Calculated properties

With r2SCAN, we obtain for Sr2YNbO6 (P21/c) a V/N of 14.1 A^3/atom. Measurements on it find a volume of 14.05 Å³/atom (293 K, diffraction).
With r2SCAN, we obtain for ThSiTe (Pmma) (without spin polarization) a V/N of 27.4 A^3/atom.
Calculations on lead titanate (R3̄) with r2SCAN yield a V/N of 16.4 A^3/atom. Measurements on PbTiO3 (P4mm) find a volume of 12.63 Å³/atom (diffraction).
Calculations on Heusler LuCu2In (Fm-3m) with r2SCAN yield a V/N of 17.1 A^3/atom. When it is measured, the volume is 17.24 Å³/atom (diffraction).